Relaxed structures from a DFT study of interstitial Au in MoSe2 (P63/mmc)

They can include metastable forms and reference structures, such as a clean host or a free molecule. Learned potentials proposed many of the starting structures, and made any amorphous part.

A periodic cell (AuMo18Se36, charge +1), relaxed in r2SCAN+rVV10:
55
Lattice="9.916 0 0 4.958 8.5875 0 0 0 13.0926" pbc="T T T"
Au 3.29 1.855 0.376
Se 1.475 0.817 1.746
Se 5.13 0.831 1.741
Se 8.262 0.927 1.74
Se 6.624 3.789 1.734
Se 9.91 3.786 1.73
Se 3.314 3.972 1.739
Se 4.962 6.639 1.738
Se 8.264 6.638 1.73
Se 11.568 6.643 1.733
Mo 3.299 1.866 3.299
Mo 6.634 1.891 3.413
Mo 9.883 1.889 3.414
Mo 4.986 4.745 3.411
Mo 8.267 4.738 3.391
Mo 11.542 4.749 3.403
Mo 6.606 7.559 3.412
Mo 9.916 7.565 3.404
Mo 13.217 7.594 3.396
Se 1.682 0.934 5.006
Se 4.928 0.933 5.003
Se 3.304 3.747 5.001
Se 8.26 0.914 5.07
Se 6.628 3.792 5.067
Se 9.911 3.789 5.065
Se 4.951 6.642 5.069
Se 8.267 6.638 5.065
Se 11.572 6.644 5.066
Se 3.306 1.91 8.057
Se 6.638 1.92 8.056
Se 9.888 1.916 8.055
Se 4.981 4.786 8.056
Se 8.265 4.772 8.096
Se 11.547 4.787 8.055
Se 6.602 7.607 8.052
Se 9.921 7.607 8.051
Se 13.22 7.631 8.093
Mo 1.6 0.924 9.677
Mo 5.018 0.922 9.679
Mo 8.265 0.967 9.738
Mo 6.606 3.815 9.737
Mo 9.931 3.813 9.736
Mo 3.307 3.887 9.683
Mo 4.97 6.675 9.737
Mo 8.266 6.698 9.734
Mo 11.559 6.675 9.734
Se 3.304 1.907 11.145
Se 6.603 1.899 11.388
Se 9.923 1.896 11.387
Se 4.948 4.769 11.39
Se 8.265 4.773 11.393
Se 11.576 4.771 11.392
Se 6.604 7.644 11.387
Se 9.921 7.64 11.389
Se 13.218 7.63 11.393

A periodic cell (AuMo18Se36, charge -1), relaxed in r2SCAN+rVV10:
55
Lattice="9.916 0 0 4.958 8.5875 0 0 0 13.0926" pbc="T T T"
Se 4.965 0.977 1.736
Se 3.328 3.816 1.738
Se 6.592 3.812 1.749
Se 9.916 3.814 1.714
Se 8.256 6.686 1.715
Se 11.573 6.686 1.719
Se 1.7 0.985 1.768
Se 8.225 0.978 1.774
Se 4.954 6.646 1.768
Mo 3.337 1.927 3.437
Mo 6.585 1.924 3.443
Mo 9.917 1.913 3.396
Mo 4.956 4.749 3.446
Mo 8.258 4.77 3.377
Mo 11.572 4.76 3.375
Mo 6.613 7.638 3.396
Mo 9.906 7.643 3.377
Mo 13.214 7.635 3.403
Se 9.917 3.828 5.032
Se 8.271 6.677 5.036
Se 11.553 6.673 5.033
Se 4.96 0.938 5.075
Se 1.658 0.963 5.056
Se 8.268 0.961 5.061
Se 3.295 3.83 5.078
Se 6.625 3.831 5.076
Se 4.963 6.689 5.06
Se 6.602 1.911 8.05
Se 9.911 1.898 8.026
Se 8.249 4.757 8.011
Se 11.578 4.757 8.008
Se 6.605 7.626 8.025
Se 9.913 7.649 8.011
Se 13.215 7.624 8.03
Se 3.321 1.915 8.053
Se 4.956 4.759 8.054
Mo 9.918 3.838 9.641
Mo 8.288 6.664 9.643
Mo 11.536 6.66 9.649
Mo 4.968 0.945 9.709
Mo 8.26 0.949 9.689
Mo 1.66 0.952 9.683
Mo 3.302 3.827 9.711
Mo 6.615 3.818 9.709
Mo 4.957 6.675 9.69
Se 9.921 1.941 11.319
Se 8.281 4.775 11.338
Se 11.546 4.771 11.348
Se 6.648 7.611 11.313
Se 9.909 7.611 11.35
Se 13.173 7.603 11.317
Se 3.301 1.902 11.367
Se 6.618 1.901 11.371
Se 4.958 4.773 11.372
Au 14.869 8.586 13.09

A periodic cell (AuMo18Se36, atomic moments summing to 0.9 μB), relaxed in r2SCAN+rVV10:
55
Lattice="9.916 0 0 4.958 8.5875 0 0 0 13.0926" pbc="T T T"
Se 4.963 0.974 1.73
Se 3.321 3.818 1.731
Se 6.599 3.816 1.736
Se 9.917 3.815 1.714
Se 8.257 6.688 1.714
Se 11.576 6.688 1.716
Se 1.689 0.979 1.774
Se 8.231 0.978 1.777
Se 4.958 6.649 1.774
Mo 3.332 1.925 3.419
Mo 6.584 1.923 3.425
Mo 9.915 1.917 3.401
Mo 4.955 4.746 3.425
Mo 8.26 4.772 3.374
Mo 11.57 4.767 3.372
Mo 6.617 7.633 3.401
Mo 9.911 7.64 3.373
Mo 13.211 7.632 3.404
Se 9.918 3.831 5.034
Se 8.275 6.678 5.035
Se 11.555 6.675 5.034
Se 4.959 0.944 5.064
Se 1.661 0.963 5.053
Se 8.262 0.962 5.056
Se 3.297 3.827 5.064
Se 6.624 3.829 5.065
Se 4.961 6.681 5.055
Se 9.913 1.907 8.031
Se 8.25 4.758 8.021
Se 11.577 4.76 8.022
Se 6.612 7.625 8.03
Se 9.914 7.643 8.023
Se 13.213 7.624 8.033
Se 3.318 1.913 8.052
Se 6.598 1.91 8.051
Se 4.956 4.756 8.052
Mo 4.963 0.948 9.714
Mo 1.663 0.955 9.682
Mo 8.257 0.954 9.685
Mo 3.304 3.821 9.714
Mo 6.614 3.816 9.712
Mo 9.918 3.841 9.661
Mo 4.959 6.67 9.685
Mo 8.289 6.664 9.662
Mo 11.542 6.662 9.667
Se 9.916 1.938 11.312
Se 6.642 7.61 11.31
Se 13.184 7.608 11.312
Se 3.298 1.899 11.37
Se 6.617 1.899 11.372
Se 4.957 4.773 11.372
Se 8.274 4.771 11.35
Se 11.552 4.77 11.355
Se 9.91 7.614 11.356
Au 9.913 -0.001 13.09

A periodic cell (AuMo38Se76, charge +1), relaxed in r2SCAN+rVV10:
115
Lattice="-11.5687 -8.5875 0 -13.2214 5.725 0 -6.6107 0 -13.0926" pbc="T T T"
Au -28.102 -0.973 -12.707
Se -16.713 -7.758 -11.368
Se -24.78 -4.819 -11.381
Se -21.492 -4.781 -11.383
Se -18.194 -4.777 -11.387
Se -14.871 -4.574 -11.366
Se -26.259 -2.031 -11.367
Se -23.108 -1.919 -11.382
Se -19.829 -1.919 -11.385
Se -16.542 -1.902 -11.383
Se -13.196 -1.899 -11.382
Se -9.907 -1.918 -11.383
Se -24.773 0.949 -11.385
Se -21.481 0.936 -11.386
Se -18.182 0.938 -11.386
Se -14.873 0.928 -11.383
Se -11.567 0.939 -11.387
Se -8.295 0.948 -11.382
Se -19.843 3.774 -11.384
Se -16.526 3.783 -11.386
Mo -14.873 -6.696 -9.813
Mo -18.222 -6.672 -9.707
Mo -26.439 -3.881 -9.706
Mo -23.142 -3.831 -9.721
Mo -19.835 -3.827 -9.724
Mo -16.564 -3.805 -9.707
Mo -13.181 -3.802 -9.706
Mo -21.475 -0.969 -9.719
Mo -18.18 -0.962 -9.72
Mo -14.87 -0.974 -9.722
Mo -11.559 -0.957 -9.719
Mo -8.259 -0.964 -9.722
Mo -24.747 -0.95 -9.706
Mo -23.13 1.897 -9.724
Mo -19.835 1.887 -9.72
Mo -16.526 1.887 -9.725
Mo -13.216 1.88 -9.719
Mo -9.928 1.897 -9.719
Mo -18.183 4.707 -9.707
Se -16.504 -7.636 -8.113
Se -21.489 -4.781 -8.066
Se -14.872 -4.813 -8.112
Se -26.465 -1.913 -8.112
Se -23.123 -1.926 -8.052
Se -19.828 -1.922 -8.062
Se -16.528 -1.912 -8.052
Se -9.906 -1.917 -8.066
Se -21.482 0.94 -8.062
Se -18.178 0.939 -8.063
Se -14.875 0.931 -8.064
Se -11.568 0.94 -8.053
Se -8.279 0.943 -8.051
Se -19.839 3.793 -8.052
Se -13.215 3.784 -8.052
Se -18.193 -4.776 -8.045
Se -11.551 -4.774 -8.046
Se -13.209 -1.908 -8.05
Se -16.526 3.78 -8.043
Se -11.623 -6.653 -4.994
Se -23.157 -3.849 -4.993
Se -19.813 -3.848 -4.992
Se -9.948 -3.755 -4.991
Se -21.483 -0.934 -5.014
Se -18.125 -0.928 -4.99
Se -19.797 1.968 -4.991
Se -18.173 -6.675 -4.929
Se -14.889 -6.657 -4.925
Se -16.513 -3.806 -4.932
Se -13.233 -3.788 -4.931
Se -14.857 -0.936 -4.928
Se -11.576 -0.923 -4.928
Se -8.262 -0.922 -4.932
Se -4.949 -0.922 -4.931
Se -16.512 1.93 -4.931
Se -13.228 1.911 -4.929
Se -9.918 1.912 -4.932
Se -14.886 4.784 -4.936
Mo -8.262 -4.679 -3.384
Mo -23.199 -1.925 -3.388
Mo -19.769 -1.926 -3.385
Mo -13.23 -7.611 -3.284
Mo -18.178 -4.763 -3.284
Mo -14.871 -4.755 -3.264
Mo -11.561 -4.755 -3.308
Mo -21.485 -4.745 -3.308
Mo -16.516 -1.888 -3.283
Mo -13.215 -1.887 -3.262
Mo -9.922 -1.882 -3.283
Mo -6.601 -1.884 -3.284
Mo -18.185 0.968 -3.306
Mo -14.873 0.967 -3.263
Mo -11.573 0.975 -3.263
Mo -8.261 0.976 -3.266
Mo -4.957 0.973 -3.259
Mo -16.529 3.836 -3.269
Mo -13.223 3.825 -3.286
Se -21.484 -0.935 -1.931
Se -11.552 -6.672 -1.661
Se -23.139 -3.779 -1.662
Se -19.83 -3.78 -1.66
Se -9.898 -3.806 -1.659
Se -6.627 -3.805 -1.658
Se -18.193 -0.947 -1.658
Se -14.868 -6.662 -1.602
Se -16.529 -3.796 -1.615
Se -13.199 -3.809 -1.616
Se -14.874 -0.942 -1.603
Se -11.561 -0.932 -1.603
Se -8.262 -0.937 -1.616
Se -4.96 -0.939 -1.605
Se -16.545 1.917 -1.617
Se -13.226 1.933 -1.604
Se -6.612 1.932 -1.603
Se -9.916 1.95 -1.617
Se -14.871 4.79 -1.618

A periodic cell (AuMo38Se76, charge -1), relaxed in r2SCAN+rVV10:
115
Lattice="-11.5687 -8.5875 0 -13.2214 5.725 0 -6.6107 0 -13.0926" pbc="T T T"
Se -24.798 -4.756 -11.43
Se -21.489 -4.773 -11.412
Se -18.177 -4.787 -11.414
Se -14.863 -4.773 -11.419
Se -26.446 -1.889 -11.413
Se -23.136 -1.9 -11.44
Se -19.829 -1.912 -11.43
Se -16.525 -1.913 -11.442
Se -13.208 -1.894 -11.441
Se -9.892 -1.888 -11.413
Se -24.778 0.968 -11.428
Se -21.471 0.961 -11.414
Se -18.192 0.96 -11.418
Se -14.884 0.969 -11.442
Se -11.561 0.976 -11.419
Se -16.546 3.837 -11.413
Se -16.488 -7.605 -11.34
Se -8.298 0.984 -11.338
Se -19.831 3.782 -11.337
Mo -26.446 -3.803 -9.761
Mo -23.141 -3.8 -9.768
Mo -19.831 -3.815 -9.762
Mo -16.518 -3.814 -9.767
Mo -13.216 -3.798 -9.773
Mo -21.487 -0.955 -9.771
Mo -18.17 -0.955 -9.774
Mo -24.778 -0.945 -9.768
Mo -14.873 -0.946 -9.788
Mo -11.565 -0.937 -9.767
Mo -23.129 1.918 -9.762
Mo -16.533 1.913 -9.766
Mo -13.231 1.914 -9.775
Mo -18.177 -6.664 -9.71
Mo -14.831 -6.645 -9.7
Mo -8.267 -0.948 -9.709
Mo -19.83 1.867 -9.697
Mo -9.956 1.939 -9.697
Mo -18.173 4.774 -9.709
Se -16.506 -7.615 -8.057
Se -11.567 -4.757 -8.114
Se -21.495 -4.73 -8.084
Se -18.173 -4.74 -8.089
Se -14.857 -4.727 -8.087
Se -26.406 -1.904 -8.085
Se -23.134 -1.9 -8.11
Se -19.826 -1.902 -8.116
Se -16.515 -1.902 -8.121
Se -13.223 -1.89 -8.121
Se -9.936 -1.907 -8.09
Se -21.505 0.932 -8.085
Se -18.155 0.93 -8.086
Se -14.877 0.954 -8.121
Se -11.606 0.958 -8.087
Se -8.278 0.974 -8.056
Se -19.831 3.802 -8.056
Se -16.508 3.809 -8.088
Se -13.223 3.822 -8.116
Se -18.177 -6.684 -4.977
Se -14.893 -6.672 -5.005
Se -11.57 -6.665 -5.037
Se -23.123 -3.836 -5.037
Se -19.795 -3.82 -5.006
Se -16.523 -3.817 -4.971
Se -13.246 -3.792 -5.007
Se -9.896 -3.795 -5.008
Se -21.465 -0.955 -5.003
Se -18.177 -0.973 -4.971
Se -14.886 -0.961 -4.972
Se -11.575 -0.961 -4.977
Se -8.267 -0.962 -4.983
Se -4.995 -0.958 -5.008
Se -19.834 1.895 -4.978
Se -16.544 1.865 -5.006
Se -13.228 1.878 -5.003
Se -9.905 1.868 -5.009
Se -14.895 4.752 -5.036
Mo -13.228 -7.637 -3.384
Mo -21.445 -4.801 -3.396
Mo -11.57 -4.73 -3.395
Mo -23.134 -1.914 -3.384
Mo -16.57 3.783 -3.394
Mo -13.224 3.802 -3.382
Mo -18.17 -4.777 -3.318
Mo -14.868 -4.775 -3.327
Mo -8.272 -4.78 -3.331
Mo -19.835 -1.925 -3.326
Mo -16.528 -1.917 -3.305
Mo -13.231 -1.907 -3.319
Mo -9.914 -1.907 -3.322
Mo -6.623 -1.917 -3.324
Mo -18.185 0.935 -3.32
Mo -8.26 0.938 -3.324
Mo -4.955 0.941 -3.332
Mo -14.883 0.951 -3.326
Mo -11.57 0.952 -3.331
Se -11.57 -6.644 -1.755
Se -23.103 -3.846 -1.754
Se -14.913 4.742 -1.754
Se -14.855 -6.699 -1.68
Se -19.84 -3.838 -1.674
Se -16.517 -3.832 -1.651
Se -13.209 -3.823 -1.675
Se -9.93 -3.824 -1.679
Se -6.623 -3.831 -1.665
Se -21.508 -0.974 -1.68
Se -18.193 -0.968 -1.652
Se -11.572 -0.95 -1.663
Se -8.265 -0.962 -1.653
Se -4.955 -0.974 -1.68
Se -14.876 -0.949 -1.651
Se -16.538 1.911 -1.674
Se -13.223 1.924 -1.679
Se -9.912 1.91 -1.681
Se -6.603 1.893 -1.663
Au -0.001 0 0

A periodic cell (AuMo38Se76, atomic moments summing to 0.9 μB), relaxed in r2SCAN+rVV10:
115
Lattice="-11.5687 -8.5875 0 -13.2214 5.725 0 -6.6107 0 -13.0926" pbc="T T T"
Se -24.799 -4.759 -11.438
Se -21.489 -4.772 -11.422
Se -18.177 -4.792 -11.42
Se -14.862 -4.772 -11.427
Se -26.442 -1.894 -11.422
Se -23.136 -1.904 -11.447
Se -19.829 -1.917 -11.439
Se -16.524 -1.917 -11.449
Se -13.207 -1.896 -11.448
Se -9.892 -1.89 -11.419
Se -24.777 0.966 -11.438
Se -21.474 0.956 -11.424
Se -18.188 0.954 -11.427
Se -14.885 0.966 -11.448
Se -11.565 0.972 -11.427
Se -16.548 3.834 -11.419
Se -16.49 -7.609 -11.337
Se -8.295 0.979 -11.337
Se -19.831 3.781 -11.336
Mo -26.447 -3.807 -9.768
Mo -23.141 -3.804 -9.778
Mo -19.83 -3.819 -9.77
Mo -16.519 -3.817 -9.774
Mo -13.214 -3.8 -9.782
Mo -21.487 -0.959 -9.779
Mo -18.171 -0.961 -9.782
Mo -24.778 -0.948 -9.778
Mo -14.873 -0.949 -9.795
Mo -11.565 -0.941 -9.774
Mo -23.129 1.916 -9.769
Mo -16.533 1.91 -9.773
Mo -13.232 1.913 -9.782
Mo -18.176 -6.663 -9.711
Mo -14.83 -6.649 -9.717
Mo -8.272 -0.954 -9.71
Mo -19.83 1.863 -9.716
Mo -9.957 1.937 -9.716
Mo -18.168 4.769 -9.71
Se -16.502 -7.615 -8.066
Se -11.566 -4.76 -8.123
Se -21.496 -4.735 -8.095
Se -18.173 -4.741 -8.094
Se -14.855 -4.732 -8.098
Se -26.406 -1.905 -8.095
Se -23.134 -1.903 -8.119
Se -19.827 -1.906 -8.124
Se -16.515 -1.904 -8.128
Se -13.224 -1.893 -8.128
Se -9.938 -1.912 -8.094
Se -21.503 0.93 -8.095
Se -18.158 0.926 -8.097
Se -14.878 0.951 -8.128
Se -11.605 0.957 -8.097
Se -8.282 0.973 -8.065
Se -19.831 3.794 -8.064
Se -16.506 3.805 -8.093
Se -13.223 3.82 -8.123
Se -18.178 -6.682 -4.969
Se -14.895 -6.667 -5
Se -11.569 -6.656 -5.028
Se -23.118 -3.836 -5.028
Se -19.796 -3.82 -4.995
Se -16.523 -3.813 -4.964
Se -13.242 -3.788 -4.995
Se -9.898 -3.792 -4.997
Se -21.462 -0.951 -4.999
Se -18.177 -0.97 -4.964
Se -14.885 -0.958 -4.965
Se -11.574 -0.957 -4.969
Se -8.266 -0.96 -4.974
Se -4.994 -0.957 -4.998
Se -19.834 1.898 -4.97
Se -16.545 1.869 -4.995
Se -13.228 1.878 -4.999
Se -9.904 1.873 -4.998
Se -14.899 4.753 -5.027
Mo -13.232 -7.631 -3.382
Mo -21.444 -4.8 -3.377
Mo -11.57 -4.725 -3.376
Mo -23.129 -1.908 -3.382
Mo -16.571 3.786 -3.376
Mo -13.224 3.8 -3.381
Mo -18.168 -4.775 -3.31
Mo -14.867 -4.773 -3.32
Mo -8.272 -4.779 -3.323
Mo -19.836 -1.921 -3.318
Mo -16.528 -1.913 -3.298
Mo -13.23 -1.902 -3.31
Mo -9.914 -1.904 -3.313
Mo -6.623 -1.915 -3.315
Mo -18.187 0.937 -3.311
Mo -8.259 0.941 -3.315
Mo -4.954 0.945 -3.324
Mo -14.881 0.955 -3.318
Mo -11.57 0.956 -3.323
Se -11.57 -6.644 -1.757
Se -23.105 -3.842 -1.756
Se -14.911 4.747 -1.756
Se -14.853 -6.696 -1.674
Se -19.835 -3.834 -1.666
Se -13.212 -3.816 -1.666
Se -9.927 -3.819 -1.669
Se -6.623 -3.829 -1.655
Se -21.509 -0.973 -1.673
Se -4.958 -0.969 -1.67
Se -11.571 -0.946 -1.654
Se -16.538 1.91 -1.666
Se -13.224 1.929 -1.672
Se -9.911 1.91 -1.67
Se -6.601 1.897 -1.655
Se -16.516 -3.829 -1.644
Se -18.193 -0.967 -1.644
Se -8.265 -0.959 -1.645
Se -14.876 -0.945 -1.644
Au -0.001 0 0

A periodic cell (AuMo18Se36, charge +1), relaxed in r2SCAN+rVV10:
55
Lattice="9.916 0 0 4.958 8.5875 0 0 0 13.0926" pbc="T T T"
Se 8.275 0.948 1.519
Se 1.68 0.955 1.536
Se 4.957 0.952 1.537
Se 3.315 3.816 1.522
Se 6.611 3.828 1.519
Se 9.94 3.828 1.521
Se 4.981 6.691 1.519
Se 8.278 6.703 1.535
Se 11.574 6.686 1.521
Mo 3.316 1.915 3.203
Mo 6.611 1.904 3.164
Mo 9.935 1.903 3.163
Mo 4.941 4.786 3.168
Mo 8.272 4.787 3.161
Mo 11.601 4.786 3.174
Mo 6.62 7.636 3.199
Mo 9.929 7.635 3.202
Mo 13.229 7.608 3.166
Se 8.28 0.929 4.79
Se 6.599 3.841 4.786
Se 9.947 3.834 4.79
Se 4.966 6.683 4.848
Se 11.592 6.683 4.85
Se 1.659 0.964 4.857
Se 4.981 0.965 4.859
Se 3.32 3.832 4.851
Se 8.277 6.677 4.856
Au 8.268 2.876 6.57
Se 3.317 1.876 8.292
Se 4.979 4.742 8.287
Se 11.571 4.741 8.285
Se 6.628 7.612 8.294
Se 9.919 7.612 8.294
Se 13.233 7.616 8.287
Se 6.606 1.873 8.351
Se 9.951 1.867 8.351
Se 8.274 4.78 8.362
Mo 3.32 3.793 9.941
Mo 4.976 6.659 9.944
Mo 11.581 6.659 9.941
Mo 1.693 0.922 9.972
Mo 4.953 0.922 9.968
Mo 8.28 0.921 9.98
Mo 6.617 3.802 9.982
Mo 9.944 3.801 9.98
Mo 8.281 6.691 9.979
Se 3.321 1.89 11.619
Se 6.614 1.877 11.622
Se 9.941 1.878 11.623
Se 4.957 4.752 11.608
Se 8.278 4.759 11.626
Se 11.595 4.755 11.607
Se 6.613 7.607 11.625
Se 9.938 7.61 11.623
Se 13.232 7.593 11.607

A periodic cell (AuMo18Se36, charge +1), relaxed in r2SCAN+rVV10 with forces of up to 0.20 eV/Å left:
55
Lattice="9.916 0 0 4.958 8.5875 0 0 0 13.0926" pbc="T T T"
Se 1.643 0.986 1.477
Se 4.96 0.983 1.453
Se 8.282 0.988 1.473
Se 9.926 3.849 1.458
Se 3.302 3.862 1.454
Se 6.63 3.862 1.456
Se 4.966 6.739 1.47
Se 8.262 6.722 1.454
Se 11.588 6.724 1.458
Mo 3.297 1.939 3.099
Mo 6.622 1.933 3.096
Mo 9.917 1.949 3.139
Mo 4.96 4.822 3.094
Mo 8.298 4.823 3.102
Mo 11.551 4.817 3.105
Mo 9.916 7.642 3.099
Mo 6.617 7.666 3.138
Mo 13.227 7.672 3.136
Se 4.956 0.956 4.722
Se 3.293 3.874 4.725
Se 6.652 3.876 4.71
Se 1.667 0.999 4.794
Se 8.259 1 4.793
Se 9.929 3.867 4.785
Se 4.966 6.71 4.793
Se 8.282 6.717 4.783
Se 11.572 6.718 4.781
Au 5.05 2.916 6.488
Se 3.267 1.906 8.238
Se 9.9 1.907 8.19
Se 8.233 4.771 8.179
Se 11.558 4.776 8.182
Se 6.586 7.645 8.191
Se 13.213 7.646 8.193
Se 9.899 7.65 8.182
Se 6.622 1.885 8.266
Se 4.926 4.823 8.26
Mo 9.9 3.826 9.836
Mo 8.248 6.689 9.835
Mo 11.558 6.694 9.84
Mo 1.624 0.958 9.864
Mo 4.939 0.952 9.878
Mo 8.282 0.95 9.877
Mo 3.279 3.833 9.876
Mo 6.607 3.837 9.878
Mo 4.946 6.724 9.878
Se 3.278 1.912 11.519
Se 6.605 1.91 11.52
Se 9.908 1.925 11.516
Se 4.94 4.791 11.521
Se 8.26 4.786 11.501
Se 11.537 4.786 11.499
Se 6.607 7.642 11.516
Se 9.897 7.625 11.501
Se 13.196 7.636 11.524

A periodic cell (AuMo18Se36, atomic moments summing to 0.9 μB), relaxed in r2SCAN+rVV10 with forces of up to 0.15 eV/Å left:
55
Lattice="9.916 0 0 4.958 8.5875 0 0 0 13.0926" pbc="T T T"
Se 1.625 0.939 1.546
Se 4.948 0.944 1.519
Se 8.262 0.942 1.546
Se 3.29 3.814 1.522
Se 6.605 3.814 1.524
Se 9.901 3.796 1.514
Se 4.946 6.685 1.545
Se 8.235 6.678 1.515
Se 11.57 6.679 1.51
Mo 11.526 4.775 3.149
Mo 9.901 7.593 3.146
Mo 3.281 1.892 3.169
Mo 6.604 1.897 3.174
Mo 9.899 1.903 3.206
Mo 4.946 4.769 3.175
Mo 8.272 4.775 3.158
Mo 6.595 7.619 3.206
Mo 13.205 7.621 3.203
Se 4.952 0.9 4.79
Se 3.256 3.835 4.794
Se 6.636 3.831 4.807
Se 9.906 3.824 4.846
Se 8.265 6.668 4.844
Se 11.543 6.664 4.838
Se 1.649 0.952 4.863
Se 8.244 0.95 4.863
Se 4.945 6.662 4.864
Au 4.902 2.821 6.562
Se 3.26 1.884 8.337
Se 6.651 1.899 8.319
Se 9.913 1.895 8.277
Se 4.963 4.814 8.319
Se 8.262 4.772 8.261
Se 11.578 4.768 8.258
Se 6.596 7.639 8.278
Se 13.234 7.642 8.282
Se 9.918 7.65 8.258
Mo 4.964 0.953 9.95
Mo 3.303 3.828 9.95
Mo 6.625 3.83 9.949
Mo 9.926 3.816 9.918
Mo 8.268 6.694 9.918
Mo 11.572 6.686 9.917
Mo 1.623 0.94 9.973
Mo 8.292 0.948 9.97
Mo 4.963 6.71 9.97
Se 3.299 1.907 11.6
Se 6.617 1.91 11.599
Se 9.913 1.923 11.612
Se 4.959 4.777 11.602
Se 8.282 4.783 11.574
Se 11.56 4.779 11.577
Se 6.622 7.624 11.609
Se 9.919 7.624 11.578
Se 13.208 7.627 11.606

A periodic cell (AuMo38Se76, atomic moments summing to 0.9 μB), relaxed in r2SCAN+rVV10:
115
Lattice="-11.5687 -8.5875 0 -13.2214 5.725 0 -6.6107 0 -13.0926" pbc="T T T"
Se -16.552 -7.649 -11.552
Se -24.775 -4.808 -11.55
Se -14.901 -4.762 -11.58
Se -26.446 -1.94 -11.581
Se -23.123 -1.926 -11.551
Se -16.549 -1.881 -11.552
Se -13.226 -1.891 -11.551
Se -21.457 0.949 -11.551
Se -24.774 0.962 -11.582
Se -16.552 3.782 -11.552
Se -21.498 -4.782 -11.517
Se -18.222 -4.778 -11.549
Se -19.843 -1.911 -11.522
Se -9.905 -1.881 -11.548
Se -14.878 0.945 -11.523
Se -11.567 0.945 -11.519
Se -18.187 0.952 -11.527
Se -8.272 0.956 -11.518
Se -19.837 3.816 -11.522
Mo -18.182 -6.677 -9.871
Mo -14.888 -6.69 -9.936
Mo -26.447 -3.875 -9.932
Mo -23.151 -3.823 -9.87
Mo -19.851 -3.821 -9.863
Mo -16.579 -3.793 -9.931
Mo -13.225 -3.81 -9.934
Mo -24.786 -0.963 -9.934
Mo -21.496 -0.952 -9.873
Mo -14.883 -0.966 -9.873
Mo -11.569 -0.966 -9.87
Mo -18.191 -0.948 -9.865
Mo -8.264 -0.947 -9.861
Mo -23.101 1.93 -9.93
Mo -19.828 1.907 -9.864
Mo -16.537 1.895 -9.865
Mo -13.22 1.893 -9.863
Mo -9.922 1.904 -9.851
Mo -18.177 4.768 -9.873
Se -14.914 -4.754 -8.31
Se -11.542 -4.757 -8.304
Se -26.448 -1.954 -8.308
Se -16.51 -7.625 -8.223
Se -21.504 -4.769 -8.197
Se -18.186 -4.764 -8.219
Se -23.165 -1.901 -8.222
Se -19.849 -1.906 -8.206
Se -16.543 -1.919 -8.22
Se -13.228 -1.938 -8.223
Se -9.912 -1.92 -8.216
Se -14.88 0.936 -8.206
Se -11.574 0.934 -8.197
Se -21.493 0.961 -8.22
Se -18.185 0.951 -8.195
Se -8.258 0.957 -8.196
Se -19.826 3.82 -8.204
Se -16.523 3.807 -8.22
Se -13.238 3.804 -8.219
Au -13.244 -5.74 -6.546
Se -18.172 -6.685 -4.87
Se -23.123 -3.805 -4.874
Se -19.814 -3.818 -4.886
Se -16.499 -3.824 -4.87
Se -9.931 -3.822 -4.87
Se -21.478 -0.96 -4.875
Se -18.161 -0.955 -4.896
Se -8.268 -0.955 -4.886
Se -14.857 -0.941 -4.875
Se -11.572 -0.944 -4.874
Se -4.964 -0.941 -4.874
Se -19.837 1.908 -4.896
Se -16.522 1.931 -4.895
Se -13.216 1.927 -4.888
Se -9.91 1.913 -4.897
Se -14.868 4.803 -4.869
Se -14.906 -6.694 -4.78
Se -11.529 -6.691 -4.786
Se -13.213 -3.772 -4.788
Mo -13.216 -7.639 -3.157
Mo -21.474 -4.776 -3.228
Mo -18.168 -4.772 -3.218
Mo -14.877 -4.758 -3.157
Mo -11.554 -4.759 -3.159
Mo -8.26 -4.772 -3.222
Mo -23.087 -1.929 -3.163
Mo -19.813 -1.903 -3.23
Mo -16.514 -1.901 -3.223
Mo -13.217 -1.851 -3.163
Mo -9.918 -1.904 -3.219
Mo -6.611 -1.915 -3.229
Mo -4.999 0.932 -3.157
Mo -18.173 0.96 -3.241
Mo -14.875 0.971 -3.23
Mo -11.56 0.969 -3.228
Mo -8.269 0.958 -3.227
Mo -16.526 3.83 -3.221
Mo -13.214 3.83 -3.22
Se -19.823 -3.812 -1.571
Se -6.602 -3.819 -1.574
Se -8.26 -0.952 -1.569
Se -18.167 -0.942 -1.576
Se -16.528 1.918 -1.574
Se -13.218 1.919 -1.57
Se -9.912 1.913 -1.566
Se -14.889 -6.685 -1.509
Se -11.54 -6.686 -1.514
Se -23.117 -3.843 -1.542
Se -16.54 -3.796 -1.54
Se -13.216 -3.783 -1.512
Se -9.89 -3.8 -1.541
Se -4.97 -0.983 -1.54
Se -21.443 -0.947 -1.545
Se -14.888 -0.917 -1.544
Se -11.546 -0.919 -1.542
Se -6.642 1.916 -1.538
Se -14.868 4.755 -1.54

A periodic cell (AuMo18Se36, charge +1), relaxed in r2SCAN+rVV10 with forces of up to 0.10 eV/Å left:
55
Lattice="9.916 0 0 4.958 8.5875 0 0 0 13.0926" pbc="T T T"
Au 13.25 7.66 0.373
Se 1.698 0.982 1.728
Se 4.987 0.979 1.725
Se 8.303 1.169 1.738
Se 3.339 3.832 1.725
Se 6.639 3.836 1.731
Se 9.954 3.832 1.732
Se 5.16 6.609 1.737
Se 11.428 6.599 1.738
Se 8.295 6.706 1.732
Mo 13.244 7.644 3.296
Mo 3.339 1.928 3.384
Mo 6.614 1.938 3.4
Mo 9.973 1.934 3.405
Mo 11.593 4.75 3.406
Mo 4.988 4.755 3.401
Mo 8.289 4.784 3.39
Mo 6.663 7.668 3.405
Mo 9.913 7.664 3.406
Se 8.296 0.94 5.001
Se 4.962 6.715 5
Se 11.628 6.714 5.001
Se 1.702 0.982 5.059
Se 4.982 0.977 5.057
Se 3.338 3.828 5.058
Se 6.644 3.837 5.061
Se 9.942 3.835 5.061
Se 8.292 6.692 5.06
Se 3.307 1.909 8.105
Se 6.586 1.925 8.059
Se 9.939 1.925 8.059
Se 4.961 4.741 8.059
Se 11.561 4.742 8.062
Se 8.261 4.768 8.101
Se 6.636 7.643 8.06
Se 9.889 7.64 8.063
Se 13.22 7.632 8.061
Mo 4.974 0.95 9.743
Mo 1.65 0.953 9.742
Mo 8.265 1.027 9.681
Mo 3.309 3.836 9.743
Mo 6.601 3.812 9.741
Mo 9.93 3.813 9.744
Mo 5.019 6.646 9.683
Mo 11.518 6.649 9.685
Mo 8.266 6.693 9.745
Se 13.22 7.632 11.146
Se 3.304 1.906 11.398
Se 6.62 1.905 11.395
Se 9.902 1.902 11.392
Se 4.962 4.777 11.397
Se 8.259 4.765 11.398
Se 11.561 4.778 11.396
Se 6.6 7.622 11.392
Se 9.921 7.62 11.395
